First-principles data

- Fe₂Mn (space group Cmcm, #63): r2SCAN meta-GGA bulk elastic modulus 317 GPa
- Cu₂CrSiSe₄ (space group I4̄2m, #121): PET-OMat-S (machine-learned potential) bulk elastic modulus 60 GPa
- Pb₂SnCdTe₄ (space group C2/m, #12): SevenNet-l3i5 (machine-learned potential) bulk elastic modulus 39 GPa
- Pd₅S (space group C2/m, #12): r2SCAN meta-GGA bulk elastic modulus 157 GPa
- BeCd₆S₇ (space group R3, #146): r2SCAN meta-GGA bulk elastic modulus 65 GPa
- Ga₃PAs₂ (space group I4̄m2, #119), constrained to the In₃PAs₂ lattice: PET-OMat-S (machine-learned potential) bulk elastic modulus 17 GPa
- MgScNO (space group Pbcm, #57): GGA-PBEsol bulk elastic modulus 147 GPa
- Cs₂KMoBr₆ (space group Fm3̄m, #225): optPBE-vdW bulk elastic modulus 18 GPa
- ScRu₂Sb₂ (space group I4/mmm, #139): PET-MAD-S 1.6 (machine-learned potential) bulk elastic modulus 130 GPa
- CrMo₃ (space group Fm3̄m, #225), P = 5 GPa: vdW-DF2 bulk elastic modulus 243 GPa
- SnO (space group Pnma, #62), constrained to the PbO lattice: rev-vdW-DF2 bulk elastic modulus 17 GPa [lab value: SnO (P4/nmm): bulk modulus = 35 GPa (powder, energy-dispersive X-ray diffraction under pressure)]
- YHfFe₂CGe₂ (space group Cm, #8): PET-OMat-S (machine-learned potential) bulk elastic modulus 140 GPa
- D022 TaAl₃ (space group I4/mmm, #139): GGA-PBEsol bulk elastic modulus 139 GPa
- InAl4NSb4 (space group I-4), at 1 GPa: GGA-PBEsol bulk elastic modulus 71 GPa
- ScTl₃C₃ (space group P6₃/mmc, #194): PET-OMat-S (machine-learned potential) bulk elastic modulus 83 GPa
- Rb4RuO4 (space group C2/m): MACE-MPA-0 (machine-learned potential) bulk elastic modulus 26 GPa
- rock-salt PbTe (space group Fm-3m): DFT-LDA bulk elastic modulus 49 GPa [lab value: bulk modulus = 41.3 GPa (cubic, from elastic constants)]
- AgAlSiTe₂Se₂ (space group P1, #1): PET-OMAD-S (machine-learned potential) bulk elastic modulus 33 GPa
- PbCd2Se2Te (space group P3m1): PET-OMAD-S (machine-learned potential) bulk elastic modulus 56 GPa
- Ba₄Pd₄Li₃AuZn₄ (space group R3m, #160): GGA-PBEsol bulk elastic modulus 44 GPa
- Sc4CoCu3 (space group P4/mmm): MACE-MPA-0 (machine-learned potential) bulk elastic modulus 86 GPa
- NbNi₂Al₅ (space group I4/mmm, #139): HSE06 hybrid DFT bulk elastic modulus 146 GPa
- V₃FeAl₂C₂ (space group P3m1, #156): PET-OMat-S (machine-learned potential) bulk elastic modulus 165 GPa
- Ta₂Ge (space group I4/mmm, #139): PET-OMat-S (machine-learned potential) bulk elastic modulus 183 GPa
- WB2 (space group R-3m): PET-OMat-S (machine-learned potential) bulk elastic modulus 311 GPa [lab value: WB2 (P63/mmc): bulk modulus = 349 GPa (powder, ultrasonic)]
- ordered WS₀.₅Se₁.₅ (space group P3m1, #156): rev-vdW-DF2 bulk elastic modulus 53 GPa
- Ba₂PtNiSe₆ (space group Fm3̄m, #225): r2SCAN meta-GGA bulk elastic modulus 67 GPa
- Cd7Al3 (space group C2/m): PET-MAD-S 1.6 (machine-learned potential) bulk elastic modulus 64 GPa
- ZrWSn₂S₈ (space group C2/m, #12): PET-OMAD-S (machine-learned potential) bulk elastic modulus 31 GPa
- SrMnAl3 (space group Pm-3m): SevenNet-l3i5 (machine-learned potential) bulk elastic modulus 75 GPa
- Co₃AgNi₄ (space group P4/mmm, #123): MACE-MPA-0 (machine-learned potential) bulk elastic modulus 185 GPa
- FrKNaSb (space group P3̄m1, #164): PET-MAD-S 1.6+D3(BJ) (machine-learned potential) bulk elastic modulus 11 GPa